Simulation summary

PBE gives Al4AsP3 (P-43m) (remark: doubtful: it includes the strain energy of another functional's geometry) a formation energy from the elements of -0.59 eV/atom.

PBEsol gives the Sr2N(11-20) surface (R-3m) (9.6 Å thick film) an electron work function of 2.27 eV.

PBE+D3(BJ) gives the AuGa2(111) surface (Fm-3m) (7.2 Å thick film) an electronic density of states near the Fermi level (within about 0.2 eV) of 0.381 states/eV per atom.

PET-OMat-S (machine-learned potential) gives the (010) surface of Pb3Sn2S5 (C2/m) (5.8 Å film) a surface energy per unit area of 0.05 J/m².

PBE gives a neutral nitrogen vacancy (next to 3 In and 3 Sc) in ScInAlN3 (P3m1) ((0001) biaxial strain ε = -1.5%, 24-atom cell, relative to the pure elements) (remark: doubtful: it includes the strain energy of another functional's geometry) a defect formation enthalpy ΔHf of 2.35 eV.

MACE-MPA-0 (machine-learned potential) gives KZnBi (P4/nmm) a formation energy from the elements of -0.28 eV/atom.

PBEsol predicts that NiFe (R-3m) has a net magnetic moment μ of 1.59 Bohr magnetons per atom. In the lab, NiFe (alloy, Fm-3m) shows a saturation moment per atom of 1.64 μB (magnetic induction).

GLLB-SC predicts that wurtzite InP has a calculated minimum direct energy gap of 1.249 eV. In the lab, InP (P63mc) shows a band gap of 1.42 eV (nanostructure, 300 K, photoluminescence).

MACE-MPA-0 (machine-learned potential) gives Na6AuAgO4 (Cmmm) a Hill shear modulus of 15.61 GPa, a Hill Young's modulus EH of 40.97 GPa and a highest Γ-point phonon frequency of the simulation cell of 544.0 cm-1.

TPSS gives a film with its surfaces parallel to the (101) planes of RbInTe2 (~8 Å thick, outermost Rb replaced by Au) a conduction band minimum below the vacuum level of 3.96 eV.

PBE gives the NbWSi4(010) surface (P21/m) (4.6 Å thick film) (remark: doubtful: it includes the strain energy of another functional's geometry) a surface energy per unit area of 2.09 J/m².

PBE gives the α′-CoFe(110) surface (11.9 Å thick film) (remark: doubtful: it includes the strain energy of another functional's geometry) a surface energy per unit area of 2.59 J/m².

PBE gives the (010) surface of TiIrSi2 (P21/m) (6.0 Å film) an electronic density of states near the Fermi level (within about 0.2 eV) of 0.704 states/eV per atom.

LDA predicts that SnGe3 (R3m) has an electronic density of states near the Fermi level (within about 0.2 eV) of 0.061 states/eV per atom.

PBE+D3 gives a neutral aluminum vacancy (site 2 of 2) in rhombohedral Al4C3 (supercell of 28 atoms) (remark: doubtful) a M_tot per cell of 0.296 μB and a largest atomic spin magnetic moment of 0.184 μB.

r2SCAN+rVV10 predicts that a neutral Ge vacancy in WGe2 (I4/mmm) (27-atom cell) has an electronic density of states near the Fermi level (within about 0.4 eV) of 0.351 states/eV per atom.

LDA predicts that a freestanding sheet of 3R-MoSSe (R3m) (layer count 4) (remark: doubtful) has an electron work function of 5.76 eV.

PBE predicts that the orthorhombic OsB2(100) surface (Pmmn) (8.6 Å thick film) (remark: doubtful: it includes the strain energy of another functional's geometry) has a surface energy per unit area of 2.45 J/m².

optB88-vdW gives PbSnCl6 (C2) a calculated E_gap of 1.71 eV.

PBE predicts that the SiGe(11-20) surface (P3m1) (5.9-Å-thick slab passivated with hydrogen) has a conduction band minimum below the vacuum level of 3.20 eV.

PBEsol gives Fe2Te3Se (Pm) an electronic density of states near the Fermi level (within about 0.4 eV) of 0.303 states/eV per atom and a mixing energy relative to FeTe2 and FeSe2 in the Pnnm structure of 30.92 meV/atom.

PET-OMAD-S (machine-learned potential) gives a neutral Ga vacancy (next to 4 P) in Ga4Al2P5N (C2) (36-atom cell, from the pure elements) a defect formation enthalpy ΔHf of 3.98 eV.

r2SCAN predicts that TaWO4 (Pmmm) has a calculated density of 10.36 g/cm³, an avg. NN distance rNN of 1.991 Å, a lattice constant a of 2.774 Å, a b lattice parameter of 7.035 Å, a lattice parameter c of 7.041 Å and an avg. distance from W to its 6 NNs of 2.037 Å.

CHGNet 0.3.0 (machine-learned potential) gives Al3InP4 (P-43m) a K0 of 68 GPa.

PBE gives the (110) surface of half-Heusler MgNiBi (F-43m) (4.4 Å film) an electronic density of states near the Fermi level (within about 0.2 eV) of 0.802 states/eV per atom.

rigid-ion Morse (force field) predicts that SnSiGe2O8 (P2) has a K0 of 203 GPa.

r2SCAN+rVV10 predicts that a freestanding sheet of Mo2SSe3 (Pmn21) (1-layer-thick film) (remark: doubtful: it includes the strain energy of another functional's geometry) has a formation energy from the elements of -0.76 eV/atom.

PBEsol gives tetragonal Sr2NiMoO6 a lattice constant a of 5.488 Å and a lattice parameter c of 7.877 Å. Experimentally, it has a = 5.547, c = 7.897 Å (295 K, neutron powder diffraction).

PBE predicts that β-CuCl has a lattice constant a of 3.819 Å, a lattice parameter c of 6.325 Å, a calculated density of 4.115 g/cm³, an avg. NN distance rNN of 2.333 Å and a shortest interatomic contact of 2.333 Å. When it is measured, a = 3.91, c = 6.42 Å (wurtzite, 298 K). When CuCl (γ, zincblende, F-43m) is measured, the density is 4.14 g/cm³.

PBE predicts that Heusler Ni2MnSn (Fm-3m) (remark: doubtful: it includes the strain energy of another functional's geometry) has a formation energy from the elements of -0.13 eV/atom. As measured, it has a formation enthalpy of -118.8 kJ/mol (298 K, direct reaction calorimetry).

PBEsol predicts that HfZrO4 (P-4m2) (at a (001) biaxial strain of -1%) has a lattice constant a of 3.533 Å and a lattice parameter c of 5.177 Å.

revPBE+D3(BJ) gives tetragonal CsPbI3 a formation energy from the elements of -1.50 eV/atom. Experiment gives CsPbI3 (Pnma) a formation enthalpy of -538.9 kJ/mol, or -1.117 eV/atom (solution calorimetry in DMSO).